Calculations on L21 Co2MnGe (+1.5% biaxial strain in the (001) plane) with PET-OMat-S (machine-learned potential) yield an energy relative to the unstrained structure of 3.824 meV per atom and a mean in-plane stress σ∥ (positive = tensile) of 3.547 GPa. With AM05, we obtain for Sc2TaC2 (space group C2/c) a density of electronic states g(E) within roughly 0.2 eV on either side of the Fermi level of 0.432 states/eV per atom. Calculations on Mg2SrTe3 (space group P-3m1, #164) with HSE12s yield a calculated band-gap energy of 1.72 eV. Calculations on IrCoRuNb (space group F-43m, #216) with r2SCAN (remark: doubtful: the cell is unstable against strain in DFT) yield an elastic stiffness constant C11 of 223.8 GPa, an elastic stiffness constant C12 of 251.1 GPa and an elastic stiffness constant C44 of 118.4 GPa. Calculations on fergusonite lutetium orthoniobate with PBEsol yield a directional harmonic mean hole mass ⟨1/mh*⟩⁻¹ of 1.737 mₑ, a modulus of rigidity (Hill average) of 68.00 GPa, an E_VRH of 179.1 GPa, a Poisson's ratio (Voigt–Reuss–Hill average) of 0.317 and a longitudinal wave velocity of the polycrystalline aggregate of 5.683 km/s. With HSE06, we obtain for Zn3FeHf4 (space group P4/mmm, #123) (no spin) a density of electronic states g(E) within roughly 0.4 eV on either side of the Fermi level of 0.274 states/eV per atom. Calculations on Ir4Ru5Nb3 (space group Pmmm, #47) with MACE-MPA-0 (machine-learned potential) yield an incompressibility of 309 GPa. Calculations on SnAlCu10 (space group P-62m, #189) with PBEsol (remark: doubtful) yield a real part of the complex refractive index at 589 nm of 1.232. Calculations on V2CoBa3O9 (space group P-3m1, #164) with PBEsol yield a density of electronic states g(E) within roughly 0.4 eV on either side of the Fermi level of 0.209 states/eV per atom, a degree of spin polarisation around EF of -90.69 % and a maximum atom-resolved spin moment of 2.561 Bohr magnetons. Calculations on SnAl2CdO6 (space group P-3m1, #164) (+2% biaxial strain in the (0001) plane) with r2SCAN+D3(BJ) yield an energy relative to the unstrained structure of 3.791 meV per atom. With PET-MAD-S 1.6+D3(BJ) (machine-learned potential), we obtain for RbPaF6 (space group Cmme) (at 2.5 GPa) an atomic volume of 16.5 Å³/atom. In experiments on RbPaF6 (Cmme) at ambient pressure, the volume is 17.73 Å³/atom (diffraction). With r2SCAN+rVV10, we obtain for Co16RuFe (space group C2/m, #12) a magnetic moment of 1.88 μ_B/atom. With LDA, we obtain for alpha-TiCl3 (space group R-3) a maximum atom-resolved spin moment of 1.015 Bohr magnetons. With AM05, we obtain for Al3AgCu3 (space group P1, #1) (P1 order with 42% unlike pairs) a density of electronic states g(E) within roughly 0.4 eV on either side of the Fermi level of 0.288 states/eV per atom. With LDA, we obtain for C6H22Br4N2Sn (space group P-1, #2) (at 2 GPa) a CBM effective mass of 0.99 mₑ. Calculations on Sn2ZnY (space group P4/nmm, #129) with r2SCAN-L yield a density of electronic states g(E) within roughly 0.2 eV on either side of the Fermi level of 0.403 states/eV per atom.